First-principles data

[DFT-HSE06] ordered AuAl₀.₅Ga₀.₅O₂ (R-3m): bulk modulus = 185 GPa
[PET-OMat-S (machine-learned potential)] Hf-Zn-Ga compound HfZnGa (P6₃/mmc): bulk modulus = 114 GPa
[DFT-r2SCAN] Cs₂RbIrO₆ (cesium rubidium iridium oxide) (Fm-3m): bulk modulus = 39 GPa
[DFT-HSE06] BePbN2 (I-42d): bulk modulus = 152 GPa
[EAM (force field)] Pt5Cu (P-62m): bulk modulus = 249 GPa
[DFT-r2SCAN] ordered Mg₀.₂₅Hg₀.₇₅S₀.₂₅Se₀.₇₅ (P3m1): bulk modulus = 51 GPa
[DFT-r2SCAN] BaV₄O₆ (barium vanadium oxide) (P4/mmm): bulk modulus = 212 GPa
[SevenNet-l3i5 (machine-learned potential)] La₂Mn₃ZnGe₄ (lanthanum manganese zinc germanide) (P-4m2): bulk modulus = 70 GPa
[DFT-PBEsol] Ti-Fe-Cu compound Ti₂FeCu₉ (P4/mmm), constrained to the Ti₂FeNi₉ lattice: bulk modulus = 252 GPa
[PET-OMat-S (machine-learned potential)] TaVPt4Ni2 (C222): bulk modulus = 237 GPa
[DFT-PBEsol] Mg-Rh-Al compound Mg₂RhAl₃ (R-3m), under an applied pressure of 10 GPa: bulk modulus = 138 GPa
[PET-OMat-S (machine-learned potential)] Mn-Ni-Al compound Mn₃NiAl₄ (C2/m) (remark: doubtful: it relaxed to a cell whose proportions differ from the given one's by over 8%): bulk modulus = 118 GPa
[PET-OMAD-S (machine-learned potential)] PbZrSe₃ (lead zirconium selenide) (Pnma): bulk modulus = 27 GPa
[DFT-r2SCAN] Hf-Pb compound Hf₃Pb₂ (P4/mbm): bulk modulus = 111 GPa
[DFT-r2SCAN] Mg5AgIn (P4/mmm): bulk modulus = 48 GPa
[DFT-PBEsol] rock-salt cesium hydride (Fm-3m): bulk modulus = 10 GPa; vs experimental value: bulk modulus 7.6 GPa (X-ray diffraction)
[PET-OMat-S (machine-learned potential)] ZrV2N (P4/nmm): bulk modulus = 192 GPa
[Buckingham (force field)] rutile (titanium dioxide): bulk modulus = 237 GPa; vs experimental value: bulk modulus 224 GPa (rutile)
[DFT-r2SCAN] W-Ni-Al compound WNi₄Al (F-43m) (remark: doubtful): bulk modulus = 238 GPa
[DFT-HSE06] delafossite YCuO2 (R-3m): bulk modulus = 125 GPa
[DFT-PBEsol] W-Ir compound WIr₂ (C2/m): bulk modulus = 366 GPa
[SevenNet-l3i5 (machine-learned potential)] Cd2HgSSe2 (Cmc21): bulk modulus = 48 GPa
[DFT-PBEsol] monoclinic NaHO (P2₁/m): bulk modulus = 29 GPa
[DFT-PBEsol] CaAuO2 (Cmmm), on the lattice of SrAuO2: bulk modulus = 62 GPa